First-principles data

AuAg2Bi2 [Cmce] by r²SCAN -> cell parameter a 10.84 Å, b-axis lattice constant 8.752 Å, lattice constant c 4.967 Å, calculated density 11.71 g/cc, mean distance to the closest neighbouring atom 2.927 Å, shortest bond length from Ag to its first coordination sphere 2.862 Å
AlGa5N6 [P3m1] by GGA-PBE -> cell parameter a 3.203 Å, lattice constant c 15.63 Å, calculated density 5.496 g/cc, mean distance to the closest neighbouring atom 1.950 Å, shortest bond length from N to its first coordination sphere 1.906 Å, largest N–ligand distance in the first coordination shell 1.982 Å
Y2Co3Ga9 [Cmcm] by GGA-PBE -> cell parameter a 12.75 Å, b-axis lattice constant 7.394 Å, lattice constant c 9.443 Å
ZrHfSiN [R3m] by GGA-PBEsol -> cell parameter a 3.222 Å, lattice constant c 20.00 Å, calculated density 8.640 g/cc, mean distance to the closest neighbouring atom 2.365 Å
Pb2Hf2N3F3 [Pmmm], at 8 GPa by GGA-PBE -> cell parameter a 4.012 Å, b-axis lattice constant 4.178 Å, lattice constant c 8.558 Å, calculated density 10.08 g/cc, mean distance to the closest neighbouring atom 2.230 Å, shortest bond length from Hf to its first coordination sphere 2.013 Å
Al2Sc2GaYN6 [C2], under 2 GPa by GGA-PBE -> cell parameter a 5.383 Å, b-axis lattice constant 9.491 Å, lattice constant c 5.374 Å, calculated density 4.947 g/cc, mean distance to the closest neighbouring atom 2.099 Å
FeI2 [P-3m1], -4.5% biaxial strain in the (0001) plane by rev-vdW-DF2 -> cell parameter a 3.782 Å, lattice constant c 6.808 Å, calculated density 6.099 g/cc, mean distance to the closest neighbouring atom 2.759 Å, shortest bond length from Fe to its first coordination sphere 2.759 Å, largest Fe–ligand distance in the first coordination shell 2.759 Å [lab value: unstrained FeI2 (CdI2 type, P-3m1): a = 4.04, c = 6.74 Å; unstrained FeI2 (hexagonal, P-3m1): density = 5315 kg/m³ (298 K)]
PdNi6Al [P4/mmm] by GGA-PBEsol -> cell parameter a 3.561 Å, lattice constant c 7.069 Å, calculated density 8.993 g/cc, mean distance to the closest neighbouring atom 2.486 Å, shortest bond length from Pd to its first coordination sphere 2.518 Å, largest Pd–ligand distance in the first coordination shell 2.543 Å
NbTaLi2O6 [I4mm], +0.75% equibiaxial strain in (001) by GGA-PBEsol -> cell parameter a 5.562 Å, lattice constant c 8.019 Å, calculated density 5.137 g/cc, mean distance to the closest neighbouring atom 1.935 Å, shortest bond length from Li to its first coordination sphere 2.091 Å, largest Li–ligand distance in the first coordination shell 2.091 Å
Ag5CuSn2 [Pmm2], -1% biaxial strain in the (100) plane by GGA-PBEsol -> cell parameter a 4.760 Å, b-axis lattice constant 5.764 Å, lattice constant c 5.049 Å, calculated density 10.07 g/cc, mean distance to the closest neighbouring atom 2.842 Å, shortest bond length from Sn to its first coordination sphere 2.849 Å
trigonal Bi2Pt [P31m] by r²SCAN -> cell parameter a 6.624 Å, lattice constant c 6.345 Å, calculated density 12.67 g/cc, mean distance to the closest neighbouring atom 2.784 Å, minimum distance from Pt to any other atom 2.740 Å [lab value: a = 6.571, c = 6.159 Å (trigonal layered, single crystal); Bi2Pt (pyrite, Pa-3): density = 13.526 g/cm³ (298 K)]
TiNb2HfO8 [Cmm2] by GGA-PBEsol -> cell parameter a 6.731 Å, b-axis lattice constant 6.737 Å, lattice constant c 6.126 Å, calculated density 6.458 g/cc, mean distance to the closest neighbouring atom 2.013 Å, shortest bond length from Hf to its first coordination sphere 2.069 Å
Ni3Ru3WTi [Pmm2], +1.5% equibiaxial strain in (100) by GGA-PBE -> cell parameter a 3.626 Å, b-axis lattice constant 3.814 Å, lattice constant c 7.691 Å, calculated density 11.10 g/cc, mean distance to the closest neighbouring atom 2.616 Å, shortest bond length from Ti to its first coordination sphere 2.631 Å
PtCeSi2 [Cmcm] by GGA-PBE -> cell parameter a 4.272 Å, b-axis lattice constant 16.73 Å, lattice constant c 4.245 Å, calculated density 8.569 g/cc, mean distance to the closest neighbouring atom 2.602 Å, shortest bond length from Si to its first coordination sphere 2.413 Å [lab value: a = 4.288, b = 16.718, c = 4.238 Å (diffraction, on the paper's own axes)]
Si8C7Ge [Pm], +0.5% equibiaxial strain in (001) by GGA-PBE -> cell parameter a 5.602 Å, b-axis lattice constant 3.169 Å, lattice constant c 10.58 Å, calculated density 3.372 g/cc, mean distance to the closest neighbouring atom 1.931 Å, shortest bond length from Ge to its first coordination sphere 2.216 Å
MoW3Se4Te4 [Pmm2], +2% axial strain in the [001] direction by PBE+D3(BJ) -> cell parameter a 3.384 Å, b-axis lattice constant 13.33 Å, lattice constant c 5.981 Å, calculated density 9.068 g/cc, mean distance to the closest neighbouring atom 2.602 Å, shortest bond length from Mo to its first coordination sphere 2.547 Å
1T-HfSe2, +3% equibiaxial strain in (0001) by PBE+D3(BJ) -> cell parameter a 3.825 Å, lattice constant c 6.005 Å, calculated density 7.344 g/cc, mean distance to the closest neighbouring atom 2.690 Å, shortest bond length from Hf to its first coordination sphere 2.690 Å, largest Hf–ligand distance in the first coordination shell 2.690 Å [lab value: unstrained HfSe2 (P-3m1): density = 7.46 g/cm³; unstrained HfSe2 (octahedral coordination, P-3m1): a = 3.748, c = 6.159 Å]
CoFe2MnB2 [Cm] by GGA-PBE -> cell parameter a 7.064 Å, b-axis lattice constant 4.179 Å, lattice constant c 5.038 Å, calculated density 7.736 g/cc, mean distance to the closest neighbouring atom 2.130 Å, lattice angle β of the conventional cell 134.5 deg
CrMg2P2O9 [Iba2] by PBE+U -> cell parameter a 8.973 Å, b-axis lattice constant 8.999 Å, lattice constant c 9.198 Å
NbTi5 [Pmmm], +2.4% equibiaxial strain in (010) by GGA-PBE -> cell parameter a 3.020 Å, b-axis lattice constant 3.791 Å, lattice constant c 9.172 Å, calculated density 5.254 g/cc, mean distance to the closest neighbouring atom 2.855 Å, shortest bond length from Ti to its first coordination sphere 2.825 Å
BiMgSbSe4 [C2/m], -1% axial strain in the [100] direction by GGA-PBE -> cell parameter a 13.34 Å, b-axis lattice constant 4.080 Å, lattice constant c 15.92 Å, calculated density 5.660 g/cc, mean distance to the closest neighbouring atom 2.708 Å, shortest bond length from Se to its first coordination sphere 2.642 Å
ZrAl2MgO6 [R32] by GGA-PBE -> cell parameter a 5.147 Å, lattice constant c 12.65 Å, calculated density 4.558 g/cc, mean distance to the closest neighbouring atom 1.924 Å
BaSr2Mn2O6 [I4/mmm] by PBE+U -> cell parameter a 3.922 Å, lattice constant c 21.20 Å
Mn2Co2N [Cmmm], +0.5% uniaxial strain along [100] by GGA-PBE -> cell parameter a 5.765 Å, b-axis lattice constant 6.472 Å, lattice constant c 2.810 Å, calculated density 7.657 g/cc, mean distance to the closest neighbouring atom 1.914 Å, shortest bond length from N to its first coordination sphere 1.880 Å